First-principles data

When SrIrAs [I41md] is calculated with HSE, the calculated band gap is 0.0 eV. We ran r2SCAN+rVV10 on Sr2SnC3 [P21/m] and found that its density is 4.02 g/cm³, its energy above competing phases is 39 meV/atom, its cohesive energy is 5.43 eV/atom and its states at Fermi level is 0.19 per eV per atom. We ran r²SCAN on the GdSc4Fe5(100) surface [P4/m] and found that its surface energy is 1.3 J/m2. When Er2Mn3Si [R-3m] is calculated with r²SCAN, the density is 7.96 g/cm³, the energy above competing phases is 81 meV/atom and the states at Fermi level is 0.65 per eV per atom. When the (11-20) surface of Os2TaAl [P-3m1] is calculated with r²SCAN, the surface energy is 3.0 J/m2. When NbTeF2 [P-1] is calculated with r2SCAN+rVV10, the energy of formation is -2.2 eV/atom. We ran r²SCAN on NaBaAlTeO6 [F-43m] and found that its volume is 12 Å³/atom. When Bi2SnS5 [C2/m] is calculated with r2SCAN+rVV10, the energy of formation is -0.4 eV/atom. When AuGe2BO6 [P-1] is calculated with r²SCAN, the calculated least direct gap is 0.10 eV. We ran r²SCAN on Rb3Ni2Cl9 [P2/c] and found that its energy of formation is -1.4 eV/atom. We ran r²SCAN on Ti6V6N11 [C2/m] (remark: the magnetic order is undecided) and found that its largest atomic moment is 1.14 μB, its magnetisation is 0.10 T, its size of the spin polarisation at Fermi level is 0.00 % and its lead of parallel spins over the best other order is -42 meV per magnetic atom. When Cs4Pb4B4Se13 [P1] (treated as non-magnetic) is calculated with r2SCAN+rVV10, the volume is 32 Å³/atom. We ran r²SCAN on FeNi2Sn3 [Cmmm] and found that its largest atomic moment is 2.42 μB, its magnetisation is 0.00 T, its size of the spin polarisation at Fermi level is 0.00 % and its lead of parallel spins over the best other order is -103.9 meV per magnetic atom. When CsSrFe3O6 [P21] is calculated with r2SCAN+U, the net moment per magnetic atom with spins free to turn is 0.00 μB. We ran r²SCAN on Zr2WMn2Fe [Cmcm] and found that its density is 9.03 g/cm³, its energy above competing phases is 88 meV/atom, its cohesive energy is 5.16 eV/atom and its states at Fermi level is 0.93 per eV per atom. We ran r2SCAN+rVV10 on CoScSe [Pnma] and found that its net moment is 0.0 μB/atom. We ran r²SCAN on ZrPdB [Cmmm] and found that its net moment is 0.0 μB/atom. When Fr3OI [Pm-3m] is calculated with r²SCAN, the volume is 44 Å³/atom. We ran r²SCAN on HfZr3C2 [P-3m1] and found that its volume is 17 Å³/atom. When Sr2GeO3 [P63cm] is calculated with r²SCAN, the energy of formation is -2.3 eV/atom. When arsenic trioxide [I213] is calculated with r²SCAN, the volume is 17 Å³/atom. Measurements on As2O3 (P21/c) find a volume of 16.34 Å³/atom (298 K, diffraction). We ran r2SCAN+DMFT at 600 K with a fixed double counting on CoTi2Se4 [C2/m] (double counting: fixed, bands: r2scan, kelvin: 600) and found that its magnetic ions' share of the states at the poorer edge of the gap by DMFT, taken as 0 if there is no gap or a wide band sets it is 0.00 %. When Zn2AuO3 [C2/m] is calculated with r²SCAN, the net moment is 0.0 μB/atom. We ran r2SCAN+rVV10 on La2Ni2Te5 [Pbam] and found that its density is 7.19 g/cm³, its energy above competing phases is 133 meV/atom, its cohesive energy is 4.43 eV/atom and its states at Fermi level is 0.42 per eV per atom.